Na6MnO4 (P63mc) by DFT (r2SCAN) -> largest on-site spin moment 3.766 μB
Na4Ti3V2O12 (P-3) by DFT (r2SCAN) -> largest on-site spin moment 1.040 μB
Ni3SeO6 (R3) by DFT (r2SCAN) (remark: not the ground state) -> largest on-site spin moment 1.648 μB
MnAl2O4 spinel (Fd-3m), on the lattice of MnFe2O4 by DFT (PBE) -> largest on-site spin moment 4.442 μB; vs experiment: unstrained MnAl2O4 (spinel, Fd-3m): ordered moment 3.3 μB (for Mn, neutron diffraction)
Li2CrI6O18 (P3) by DFT (r2SCAN) -> largest on-site spin moment 2.110 μB
VOsC2 (Pnma) by DFT (PBE) -> largest on-site spin moment 0.000 μB
manganese(II) sulfide (MnS) (P63/mmc) by DFT (PBE) -> largest on-site spin moment 3.819 μB; vs experiment: MnS (α, Fm-3m): ordered moment 5 μB (for Mn, low temperature, neutron diffraction)
CaMn2SbBi (P3m1) by DFT-LDA -> largest on-site spin moment 3.265 μB
LuAg2FeO4 (C2/m) by WC -> largest on-site spin moment 3.924 μB
Li3V8ZnO16 (P-4m2) by DFT (r2SCAN) -> largest on-site spin moment 1.500 μB
Cr3CuN (P-4m2), in the unit cell of Cr3AgN by HSE03 -> largest on-site spin moment 2.709 μB
layered Li2MnO3 by DFT (PBEsol) -> largest on-site spin moment 2.788 μB; vs experiment: ordered moment 2.29 μB (monoclinic layered honeycomb, single crystal, for Mn, 10 K, single-crystal neutron diffraction)
AgCrSeTe (R3m), +3% biaxial strain in the (0001) plane by MS2 -> largest on-site spin moment 2.773 μB
Mn2TiSnO6 (R3), in the unit cell of Mn2ZrSnO6 by LDA+U -> largest on-site spin moment 4.568 μB
MnOF (Pnma), (100)-plane biaxial strain: -1.5% by LDA+U -> largest on-site spin moment 3.812 μB
MnZnO3 (R32), (0001)-plane biaxial strain: +1.5% by DFT-LDA -> largest on-site spin moment 2.496 μB
GeMnO3 (R-3), on the lattice of GeTiO3 by rev-vdW-DF2 -> largest on-site spin moment 2.725 μB; vs experiment: unstrained GeMnO3 (orthopyroxene (enstatite type), Pbca): ordered moment 4.37 μB (for Mn, 1.1 K, first Mn sublattice, neutron diffraction)
Ba3HgMnO6 (R-3c) by PBE+U -> largest on-site spin moment 3.170 μB
potassium nickel trifluoride (KNiF3) (P4/mmm), at a pressure of 1.5 GPa by rSCAN -> largest on-site spin moment 1.760 μB; vs experiment: KNiF3 (perovskite, Pm-3m) at ambient pressure: ordered moment 1.9 μB (for Ni, neutron diffraction)
Li2Mn3VO8 (Cmc21) by PBE+U -> largest on-site spin moment 3.850 μB
La2ScFeO6 (R-3), at a pressure of 20 GPa by PBEsol+U -> largest on-site spin moment 4.026 μB
K3NiSi2O7 (P63/mmc) by PBE+U -> largest on-site spin moment 1.840 μB
Na4IrO4 (I4/m) by hybrid DFT (HSE06) -> largest on-site spin moment 1.750 μB
GdBS3 (Pna21) by PBE+U -> largest on-site spin moment 6.870 μB